Within MACE-MPA-0 (machine-learned potential), ZnO in F-43m is found to have a polycrystalline longitudinal sound velocity of 5.826 km s⁻¹, a transverse elastic wave velocity in the polycrystal of 2.759 km s⁻¹ and a Debye temperature (elastic) of 399.0 K. In experiments on ZnO (P63mc), the longitudinal speed of sound is 6.4 km/s (300 K). In experiments on ZnO (wurtzite, P63mc), the Debye temperature is 400 K (300 K). In experiments on ZnO (zincite, P63mc), the transverse speed of sound is 2.803 km/s (polycrystal, 298 K, 99% dense, ultrasonic interferometry). Within PBE, SnSiC2 in I-42d is found to have a computed min. direct gap of 1.312 eV. trigonal CrNiP2 in P-3m1 was studied in PBEsol, where its volume per atom equals 12.1 Å³ per atom. M'-yttrium tantalate in P2/c (biaxially strained by +1% in the (010) plane) was studied in HSE06@PBE, where its computed min. direct gap equals 6.296 eV. Experimentally, unstrained YTaO4 (C2/c) has an optical gap of 5.0 eV (single crystal, absorption edge from Tauc plots of polarized transmittance). Within LDA, orthorhombic IrO4Ti in Cmmm ([001] axis strained uniaxially by +2%) is found to have a D(E) averaged from about 0.2 eV below to about 0.2 eV above EF of 0.370 states/eV per atom. hexagonal Fe7Ru in P-6m2 (at a pressure of 4 GPa) was studied in PBEsol (remark: doubtful), where its volume per atom equals 10.2 Å³ per atom. Within PBEsol, cubic tellurium in Pm-3m is found to have a volume per atom of 31.3 Å³ per atom. Experiment gives Te (P3221) a volume of 33.77 Å³/atom (diffraction). Hf5TaN6 in Amm2 was studied in PBE, where its cell length a equals 5.459 angstrom, its cell length b equals 3.118 angstrom, its c equals 16.22 angstrom, its theoretical density equals 13.92 g cm⁻³, its average nearest-neighbor distance equals 2.243 angstrom and its shortest bond length from Hf to its first coordination sphere equals 2.243 angstrom. rhombohedral CoMgO6Ti2 in R3 was studied in PET-OMat-S (machine-learned potential), where its Voigt–Reuss–Hill shear modulus equals 72.81 GPa, its E_VRH equals 190.3 GPa, its c11 equals 300.7 GPa, its c12 equals 142.3 GPa, its c13 equals 94.48 GPa and its c33 equals 235.1 GPa. orthorhombic AlGeTa2 in Immm (same cell size and shape as Ta2SiGe) was studied in r2SCAN, where its computed band-gap energy equals 0.00 eV. A 2D form of S3SeSn2 was studied in r2SCAN+rVV10, where its electron effective mass m* equals 0.36 m₀. Within PBEsol, B2 HfPt is found to have a theoretical density of 17.47 g cm⁻³, an average nearest-neighbor distance of 2.847 angstrom, a cell length a of 3.287 angstrom and a ⟨dNN⟩ (Pt site, 8-fold coordination) of 2.847 angstrom. In experiments on it, a = 3.23 Å (diffraction). Within WC, Ce3Sn in Pm-3m (on the lattice of La3Sn) is found to have a D(E) averaged from about 0.2 eV below to about 0.2 eV above EF of 3.616 states/eV per atom, an average Fermi velocity of 1.176 10⁵ m/s, a spin polarization near the Fermi level of 52.79 % and a maximum local spin moment of 0.992 μB. Within GW (G₀W₀@PBEsol), hexagonal AsI2Sr2Tl in P-6m2 (biaxially strained by +2.25% in the (0001) plane, cell otherwise fixed) is found to have a computed min. direct gap of 1.349 eV. KSbO3 in Pnma was studied in PBEsol, where its volume per atom equals 12.5 Å³ per atom. As measured, KSbO3 (R-3) has a volume of 15.11 Å³/atom (diffraction). trigonal N6RuSc5 in P-3m1 was studied in PET-OMat-S (machine-learned potential), where its c44 equals 145.9 GPa, its ν (Hill average) equals 0.272, its polycrystalline longitudinal sound velocity equals 8.387 km s⁻¹, its transverse elastic wave velocity in the polycrystal equals 4.694 km s⁻¹ and its Debye temperature (elastic) equals 696.2 K. tetragonal HfO8SiZr2 in P-4m2 was studied in PBE, where its ΔEf equals -2.96 eV/atom. perovskite strontium cobaltite was studied in PBE, where its D(E) averaged from about 0.2 eV below to about 0.2 eV above EF equals 0.669 states/eV per atom, its spin polarization near the Fermi level equals -75.17 % and its maximum local spin moment equals 1.835 μB. Experimentally, SrCoO3 (Pm-3m) has an ordered moment of 2.5 μB (cubic perovskite, single crystal, for Co, high-pressure synthesis). Within PBEsol, monoclinic Ge3Sn2 in Cm (biaxially strained by +1.5% in the (001) plane) is found to have a volume per atom of 27.8 Å³ per atom. Within rev-vdW-DF2, hexagonal MoReS4 in P-6m2 is found to have a magnetic moment per atom of 0.05 Bohr magnetons per atom. Within GW (G₀W₀@PBE), monoclinic HfPtS4 in P2/m ([001] axis strained uniaxially by -3%) is found to have a computed band-gap energy of 1.36 eV. A 2D form of Ga2S3Sb2Te3 was studied in PBEsol, where its computed band-gap energy equals 0.44 eV. Ta3Nb2VN6 in P-6 (+1% uniaxial strain along [0001], other dimensions held) was studied in PBE, where its D(E) averaged from about 0.4 eV below to about 0.4 eV above EF equals 0.176 states/eV per atom, its E(ε) − E(0) equals 2.043 meV atom⁻¹ and its σ (uniaxial, tension positive) equals 5.973 GPa. Within rev-vdW-DF2, monoclinic Ge3Se5Sn2 in C2/m (biaxially strained by -1% in the (001) plane) is found to have a volume per atom of 25.0 Å³ per atom. Within PBEsol, orthorhombic GePt2SiTi2 in Pmn21 is found to have a ΔEf of -0.96 eV/atom. monoclinic As2Ga2InSb in Cm was studied in PBE, where its theoretical density equals 5.260 g cm⁻³, its average nearest-neighbor distance equals 2.553 angstrom, its cell length a equals 14.14 angstrom, its cell length b equals 4.277 angstrom, its c equals 6.065 angstrom and its conventional unit cell angle β equals 115.1 deg. trigonal Hg2SeTe in P3m1 (same cell size and shape as Cd2SeTe) was studied in PBE (remark: without LO-TO splitting), where its highest-frequency Γ mode without LO–TO splitting equals 155 cm⁻¹. Within PBE, Li3PS2Se2 in Fmm2 (-1.5% uniaxial strain along [001]) is found to have a cell length a of 9.012 angstrom, a cell length b of 9.244 angstrom, a c of 8.334 angstrom, a theoretical density of 2.620 g cm⁻³, an average nearest-neighbor distance of 2.271 angstrom and a shortest bond length from P to its first coordination sphere of 2.070 angstrom. cubic Co3DyNi4O12 in Im-3 was studied in PBE+U, where its cell length a equals 7.295 angstrom. Within PBE, trigonal BC2Ta in P3m1 (same cell size and shape as BVC2) is found to have a D(E) averaged from about 0.2 eV below to about 0.2 eV above EF of 0.368 states/eV per atom. cubic BaNiO6SrW in F-43m was studied in r2SCAN, where its cell length a equals 7.989 angstrom, its theoretical density equals 7.339 g cm⁻³, its average nearest-neighbor distance equals 2.122 angstrom, its shortest bond length from Sr to its first coordination sphere equals 2.826 angstrom and its longest Sr–neighbour distance in the first coordination sphere equals 2.826 angstrom. Within HSE06, a sheet of InGaSe2 (-1.5% biaxial strain in its plane) is found to have a computed min. direct gap of 2.589 eV.